Calculated properties

* Ti₄CrN₅ (No. 71): vdW-DF2 total magnetic moment per atom 0.24 μB/atom
* Cr₃Te (No. 225): LDA (remark: doubtful) formation energy 0.41 eV per atom
* PbSrTi₂O₆ (No. 38): GW (G0W0 from PBE) theoretical smallest valence-to-conduction band gap at the same k-point 4.528 eV
* ZrSi2O6 (C2): PBE+U theoretical smallest valence-to-conduction band gap at the same k-point 5.392 eV
* 3R-CaSi2 (R-3m), +1.2% biaxial strain in the (0001) plane: PBEsol mean density of states in a window of roughly ±0.2 eV centred on EF 0.255 states/eV per atom, mean carrier speed at the Fermi energy 4.125 10⁵ m/s, strain energy per atom 3.136 meV atom⁻¹, mean in-plane stress (negative in compression) 1.874 GPa
* InBP₂ (No. 115): PET-OMat-S (machine-learned potential) (remark: without LO-TO splitting) maximum zone-center phonon frequency (no LO-TO splitting) 618 cm-1
* NbTi₃O₈ (No. 10): PBEsol a 4.657 Å, b-axis lattice constant 2.954 Å, lattice parameter c 9.322 Å, mass per unit volume 4.720 g cm⁻³, nearest-neighbor distance averaged over all atoms 1.964 Å, cell angle beta (conventional cell) 90.56 °
* Ga₂SeS (No. 164): PBE+D3(BJ) (remark: doubtful) average high-frequency dielectric constant 7.163, mean long-wavelength refractive index 2.676 [measured: Ga2SeS (alloy, P63/mmc): electronic permittivity = 6.21 (single-oscillator fit of optical refractive index)]
* cubic SrTiO3 (Pm-3m), started as Pmmm: revPBE (remark: doubtful: it includes the strain energy of another functional's geometry) energy relative to the Pm-3m phase -0.01 meV atom⁻¹
* Ga₂Al₃SbAs₄ (No. 119): PET-OMat-S (machine-learned potential) formation energy -0.34 eV per atom
* rock-salt CsH (Fm-3m): PBEsol ν_VRH 0.204, speed of sound (longitudinal, polycrystalline) 2.366 km/s, isotropic aggregate VS 1.442 km/s, θD from elastic constants 151.5 K
* GaB₅As₆ (No. 25), uniaxial [001] strain of -3%: r2SCAN+D3(BJ) theoretical smallest valence-to-conduction band gap at the same k-point 0.502 eV
* InAl₅PAs₅ (No. 8): MACE-MPA-0 (machine-learned potential) (remark: without LO-TO splitting) maximum zone-center phonon frequency (no LO-TO splitting) 385 cm-1
* osbornite (TiN), (001) plane strained biaxially by -3%: GFN1-xTB (tight binding) (remark: without LO-TO splitting) maximum zone-center phonon frequency (no LO-TO splitting) 367 cm-1
* Na₂TlBC₂ (No. 187): PET-MAD-S 1.6 (machine-learned potential) volume per atom 15.1 Å3/atom
* CdGeCS (No. 25): PBE (remark: without LO-TO splitting) maximum zone-center phonon frequency (no LO-TO splitting) 661 cm-1
* Pb₂ScTaO₆ (No. 25): HSE06 theoretical smallest valence-to-conduction band gap at the same k-point 3.744 eV
* L12 PdCu₃ (No. 221): r2SCAN bulk modulus 167 GPa
* Hf₃ZrO₈ (No. 115), +1.6% biaxial strain in (100), no Poisson relaxation: PBE0@PBE theoretical smallest valence-to-conduction band gap at the same k-point 7.033 eV
* YZn₅ (No. 191): PBEsol mass per unit volume 7.083 g cm⁻³, nearest-neighbor distance averaged over all atoms 2.632 Å, a 5.224 Å, lattice parameter c 4.124 Å, ⟨dNN⟩ (Y site, 18-fold coordination) 3.224 Å [measured: a = 5.185, c = 4.382 Å (diffraction)]
* TiYAl₂O₆ (No. 164), +2.25% [1-100]/[0001] shear strain: PBE spin polarization around the Fermi energy 100 %, largest atomic spin magnetic moment 0.868 Bohr magnetons, strain energy per atom 2.169 meV atom⁻¹, shearing stress (τ) 2.778 GPa
* Ti₄S₄Te₃Se, two-dimensional (2D) nanosheet, under an in-plane biaxial strain of +2.4%: PET-OMAD-S (machine-learned potential) strain energy per atom 9.029 meV atom⁻¹, avg. in-plane σ2D (tension > 0) 1.636 N/m
* YSc₂N₃ (No. 139), (001) plane strained biaxially by +1.6%: PBEsol lowest optical phonon frequency at Γ (imaginary shown as negative) 121.7 cm-1
* Ag₂CuSn (No. 25), uniaxial [001] strain of -1%: LDA mean density of states in a window of roughly ±0.2 eV centred on EF 0.251 states/eV per atom